First-principles data

Calculations on a neutral cadmium vacancy defect (Vac_Cd) (site 1 of 2) in Cd1 S2 Zn1 in Pmm2, No. 25 (pure-element reservoirs, 24-atom supercell) with SevenNet-0+D3(BJ) (machine-learned potential) yield a formation energy of 3.3 eV.

With HSE12s, we obtain for CoPtCu4 in P-3m1 a density of states within about 0.2 eV of the Fermi level of 0.263 states/eV per atom, a spin polarisation near the Fermi level of -11.29 % and a largest spin moment on one atom of 1.957 μB.

With HSE06, we obtain for a (110)-oriented surface of β-TaNO (3.5 Å slab) a computed smallest direct gap of 2.937 eV. In the lab, bulk TaNO (P21/c) shows a smallest direct gap of 2.67 eV (powder, optical).

Calculations on a (001)-oriented surface of Ag1 Pt4 in C2/m, No. 12 (17.9 Å slab) with r2SCAN yield a work function of 5.8 eV.

With r2SCAN+rVV10, we obtain for the (001) surface of Sn3Se4 in C2/m (6.2 Å film) an ionization potential of 5.1 eV.

With r2SCAN, we obtain for tungsten at the zirconium position (W_Zr) in Al5 Ni2 Zr1 in I4/mmm, No. 139 (site fraction 1/5) a lattice constant a of 3.976 Å, a lattice constant c of 14.38 Å, a mean distance from the doped site to its 12 nearest neighbours of 2.850 Å and a change in volume per atom of -1.774 %.

Calculations on Ge1 Hg1 Mg1 P4 Pb1 in I4̄, No. 82 with r2SCAN yield a mean electron effective mass of 0.05 electron masses.

With r2SCAN, we obtain for cobalt at the aluminum position (Co_Al) (next to 3 C) in Al6 C3 N2 in R3̄m, No. 166 (site fraction 1/18) (remark: doubtful: the moment doesn't fit the electron count, so bands are partly filled on this k-mesh) a net spin moment of the cell of 1.625 μB and a largest spin moment on one atom of 1.374 μB.

Calculations on iron at the zinc position (Fe_Zn) (next to 4 Se) in Hg1 Se2 Te1 Zn2 in P3m1, No. 156 (site fraction 1/8) with r2SCAN (remark: doubtful: the run may have ended in a false, metastable or unconverged electronic or spin state) yield a mean distance from the doped site to its 4 nearest neighbours of 2.504 Å.

Calculations on a neutral aluminum vacancy defect (Vac_Al) (site 2 of 3) in Al8 Ni1 Zr2 in P4/mmm, No. 123 (pure-element reservoirs, 33-atom supercell) with PET-MAD-S 1.6 (machine-learned potential) yield a formation energy of 1.4 eV.

With r2SCAN, we obtain for a (112̄0)-oriented surface of Au2 Ge2 Mg1 Sr1 in P3̄m1, No. 164 (11.1 Å slab) a work function of 3.9 eV.

Calculations on a (100)-oriented surface of Ge4 Si1 Sn1 in I4̄m2, No. 119 (4.1 Å layer with hydrogen surface passivation) with HSE06 yield a computed smallest direct gap of 2.233 eV and a surface energy relative to the bulk and H2 molecules of 0.247 J/m².

Calculations on a (112̄0)-oriented surface of Ag2 Ca2 Ge2 La1 in R3̄m, No. 166 (11.4 Å slab) with PBEsol yield a work function of 3.3 eV.

With r2SCAN+SOC, we obtain for a (101̄0)-oriented surface of Au2 Ga1 Mg1 in P6₃/mmc, No. 194 (7.6 Å slab) (remark: doubtful: it includes the strain energy of another functional's geometry) a surface energy of 1.3 J/m².

Calculations on Ni4 W1 in I4/m, No. 87 with LAK yield a density of states within about 0.4 eV of the Fermi level of 0.958 states/eV per atom.

Calculations on Ga2 N1 P1 in R3m, No. 160 with LC-ωPBE yield a computed widest gap near the Fermi level of 4.502 eV and a computed gap between filled and empty levels of 4.502 eV.